Simulation summary

Sc2Se2Te (space group R-3m), sheet, 1 layer by rVV10 -> IP 5.8 eV
CdTe (cadmium telluride), (110) slab, 11.5 Å thin film by PBEsol -> CBM depth below vacuum 3.9 eV [lab value: CdTe (cubic, F-43m): electron affinity = 4.28 eV]
3R-TaS2 (space group R3m), sheet, 1 layer by LDA -> workfunction 6.2 eV [lab value: TaS2 (P63/mmc): work function = 5.6 eV]
beta-cobalt aluminide by MS2 -> calculated energy gap 0.0 eV [lab value: band gap = 0 eV (metallic, no gap)]
TiVSi₄ (space group Amm2, orthorhombic), (010) slab, 3.5 Å thin film by PBE -> surface formation energy 2.0 J m-2
β-gallium oxide (space group C2/m, monoclinic), (001) slab, 16.9 Å thin film by r²SCAN -> mean nearest-neighbor separation 1.847 Å, vertical distance between the film's topmost and bottommost nuclei 15.97 Å, separation of the closest pair of atoms 1.785 Å
SrScSi₄ (space group I-4m2, tetragonal), (100) slab, 8.4 Å thin film by r²SCAN -> surface formation energy 0.8 J m-2
AlVN₂H (space group P-6m2, hexagonal), neutral Va_V defect, 35-atom supercell, +2% in-plane biaxial strain, (0001)-oriented in the ordered crystal's frame by PW91 -> near-Fermi-level density of states (DOS, window half-width ≈ 0.4 eV) 0.221 states/eV per atom, total spin magnetic moment of the cell 0.003 Bohr magnetons, highest spin moment of any atom 0.001 Bohr magnetons
H₄NF-I, neutral Va_H defect (site 2 of 2), supercell size: 36 atoms by PBE+D3(BJ) -> total spin magnetic moment of the cell 1 Bohr magnetons, highest spin moment of any atom 0.985 Bohr magnetons
SnGe₄ (space group C2/m, monoclinic) by r²SCAN -> near-Fermi-level density of states (DOS, window half-width ≈ 0.4 eV) 0.033 states/eV per atom
NaLiTa₂O₆ (space group R3, rhombohedral) by PBEsol -> hole effective mass (harmonic mean over directions) 2.626 m0
wurtzite zinc selenide (space group P6₃mc, hexagonal) by rev-vdW-DF2 -> calculated width of the largest electronic gap close to E_F 1.256 eV, calculated energy gap between occupied and unoccupied states 1.256 eV [lab value: band gap = 2.87 eV (at 15 K, by transmission spectroscopy, on a single crystal)]
SrSnP (space group P4/nmm) by SevenNet-l3i5 (machine-learned potential) -> formation energy per atom -0.8 eV atom⁻¹
ZnCd₃Te₄ (space group P-43m, cubic) by PBEsol -> average volume per atom 33 Å³ per atom
Zn₂SSe (space group P3m1, trigonal), with -3% equibiaxial strain applied parallel to (0001) by r²SCAN -> calculated width of the largest electronic gap close to E_F 1.897 eV, calculated energy gap between occupied and unoccupied states 1.897 eV
WGeSi (space group Cmcm), neutral W vacancy, 36-atom cell, from the pure elements by rSCAN (remark: doubtful: it includes the strain energy of another functional's geometry) -> energy of formation 2.2 eV
CdCl2-type nickel chloride, sheet, 3 ML by PBE+D2 -> CBM depth below vacuum 5.5 eV
Nb₄C₃ (space group R3m, rhombohedral), (11-20) slab, 4.7 Å thin film by PBEsol -> mean nearest-neighbor separation 2.065 Å, vertical distance between the film's topmost and bottommost nuclei 3.063 Å, separation of the closest pair of atoms 2.004 Å
InAlS₃ (space group R3c, rhombohedral) by PET-MAD-S 1.6 (machine-learned potential) -> formation energy per atom -1.0 eV atom⁻¹
Sr3GaN3 (space group P63/m), (0001) surface, 5.4 Å film by PBEsol -> calculated energy gap 0.8 eV
Si₅C₃ (space group P-43m, cubic) by PBEsol -> average volume per atom 12 Å³ per atom
TiO2 (space group Fd-3m), Ga substituting for Ti, 1 in 8 by revPBE (remark: doubtful: it includes the strain energy of another functional's geometry) -> substitution energy 6.2 eV
ZrTiP₂Cl₂ (space group Pmm2, orthorhombic) by PBE+D3(BJ) -> length of lattice vector a 3.545 Å, cell parameter along the b axis 5.017 Å, cell parameter along the c axis 7.226 Å, mass density 3.514 g cm⁻³, mean nearest-neighbor separation 2.497 Å, average spacing between adjacent layers 7.226 Å
Hf₃Ta₃BC₅ (space group Cm, monoclinic) by PET-OMAD-S (machine-learned potential) -> incompressibility 257 GPa
Ti₃WAl₈ (space group Amm2, orthorhombic), Zr_Ti defect (site 2 of 3), substituted fraction x = 1/9 by PBEsol -> substitution energy -0.1 eV
D022 NbGa₃, (100) slab, 7.5 Å thin film by PBEsol -> workfunction 4.5 eV
α-ThSi2-type strontium disilicide, (110) slab, 7.8 Å thin film by PBEsol+D3 (remark: doubtful: it includes the strain energy of another functional's geometry) -> surface formation energy 1.0 J m-2
SiGe (space group P3m1, trigonal), neutral Va_Ge defect (site 2 of 4), supercell size: 32 atoms by PBE -> calculated energy gap between occupied and unoccupied states 0.000 eV
Ti₂Ru₂IrRhAl₂ (space group I4mm, tetragonal) by r²SCAN -> length of lattice vector a 4.315 Å, cell parameter along the c axis 11.98 Å
hexagonal lithium iodate, N_O defect, 16.7% N doping by HSE06@PBE -> calculated energy gap between occupied and unoccupied states 1.691 eV, total spin magnetic moment of the cell 1 Bohr magnetons, highest spin moment of any atom 0.282 Bohr magnetons
TiSi (titanium monosilicide), (010) film, ~8 Å thick, outermost Ti replaced by Hf by PBE -> mean nearest-neighbor separation 2.647 Å, distance between the outermost atomic planes 6.909 Å, minimum distance d_min from a substitution site to any atom in the rest of the slab 2.653 Å
Y₃LuHf₈Zr₄ (space group P-6m2, hexagonal) by MACE-MPA-0 (machine-learned potential) -> polycrystalline shear modulus in the Voigt-Reuss-Hill approximation 38.60 GPa, polycrystalline Young's modulus (Hill) 99.70 GPa, C11 137.5 GPa, C12 65.55 GPa, C13 46.64 GPa, C33 127.6 GPa